First-principles data

NaGe₃ in Pm3̄m by GGA-PBEsol => density 5.292 g/cm³, mean distance to the nearest neighbour 2.990 Å, lattice constant a 4.228 Å, mean distance from the Ge site to its 12 nearest neighbours 2.990 Å
CdCl2-type CdBr₂ by r2SCAN+D3(BJ) (remark: doubtful) => hole mass (harmonic mean over directions) 1.225 m_e
Au₂Bi in Fd3̄m, at 4 gigapascals by DFT-LDA => density of states within about 0.2 eV of the Fermi level 0.221 states/eV per atom
zinc-blende InP in F-43m, -0.5% biaxial strain in the (001) plane by DFT-LDA => computed smallest direct gap 0.599 eV; vs experiment: unstrained InP (F-43m): band gap 1.41 eV (direct)
antifluorite Na₂Se, at 3 gigapascals by GGA-PBEsol => computed band gap 2.3 eV
Y₂PS in P4/mmm by GGA-PBEsol => bulk modulus 98 GPa
InAlN₂ in R3̄m, (0001) biaxial strain, ε = +2% by PBE0@PBE => computed band gap 3.3 eV; vs experiment: Al0.5In0.5N (alloy, wurtzite, P63mc): optical gap 2.56 eV (film, sputtered on sapphire, degenerate n-type 10^20-10^21 cm-3, Burstein-Moss shifted)
CsI in Fm3̄m by MS2 => computed band gap 4.7 eV; vs experiment: CsI (CsCl type, Pm-3m): band gap 6.1 eV
rhombohedral ScCuO₂ by PET-OMAD-S (machine-learned potential) => volume 13 Å³ per atom; vs experiment: volume 12.75 Å³/atom (diffraction)
Cu₃TaS₄ in I4̄2m by optB88-vdW (remark: doubtful) => hole mass (harmonic mean over directions) 2.000 m_e
cubic BaF₂ in Fm3̄m, at 2 gigapascals by HSE06@PBE => computed smallest direct gap 9.227 eV; vs experiment: BaF2 (fluorite, Fm-3m) at ambient pressure: smallest direct gap 11.0 eV (single crystal, Γ15-Γ1 interband transition, above exciton peak, reflection spectra)
perovskite CsCaF₃ by GW (G0W0 from PBE) => computed smallest direct gap 10.55 eV
RuWN in P4/nmm, on the lattice of ZrWN by PW91 => density of states within about 0.2 eV of the Fermi level 0.962 states/eV per atom
MgGeN₂ in P3m1, (0001) biaxial strain, ε = +0.8% by GGA-PBEsol => strain normal to the (0001) plane -0.389 %
InAlPAs in P3m1, (0001) biaxial strain, ε = +0.75% by PBE+D3(BJ) => energy relative to the unstrained cell 1.256 meV/atom, mean in-plane stress, positive in tension 1.088 GPa
CdZnTe₂ in P4̄m2 by Stillinger-Weber (force field) => volume 31 Å³ per atom
GeSiC2 in P-4m2, -1% uniaxial strain along [001] by GFN1-xTB (tight binding) => hole mass (harmonic mean over directions) 0.648 m_e, energy relative to the unstrained cell 0.823 meV/atom, uniaxial stress, positive in tension -2.232 GPa
Cs₂AgSbCl₆ double perovskite in Fm3̄m, at 6 gigapascals by GGA-PBEsol => electron effective mass 0.35 electron masses
W in Im-3m by DFT-LDA => density of states within about 0.4 eV of the Fermi level 0.483 states/eV per atom, Drude plasma energy (mean over directions) 8.140 eV, resistivity times mean free path, ρλ (mean over directions) 7.402 10⁻¹⁶ Ω m²; vs experiment: plasma energy 6.41 eV (Drude fit by eye to infrared optical constants); W (Im-3m): product of resistivity and mean free path 10.1 10⁻¹⁶ Ω m² (film, by Fuchs' model, Fuchs-Sondheimer fit of resistivity against thickness)
Ti₂In in I4/mmm by GGA-PBEsol => density 6.452 g/cm³, mean distance to the nearest neighbour 2.847 Å, lattice constant a 2.887 Å, lattice constant c 13.00 Å, mean distance from the In site to its 12 nearest neighbours 2.999 Å
WSiC₂ in P6₃mc by LAK => density of states within about 0.2 eV of the Fermi level 0.322 states/eV per atom
white tin (Sn) by PET-MAD-S 1.6 (machine-learned potential) => volume 28 Å³ per atom; vs experiment: volume 27.05 Å³/atom (diffraction)
ZrSiC₂ in R3m, +1.5% uniaxial strain parallel to [0001] by PBEsol+SOC => electron effective mass 0.49 electron masses
NiAsS in P2₁3 by GGA-PBEsol => lattice constant a 5.611 Å, density 6.229 g/cm³, mean distance to the nearest neighbour 2.310 Å; vs experiment: a = 5.719 Å (gersdorffite), density 5.964 g/cm³ (gersdorffite, 299 K, X-ray diffraction)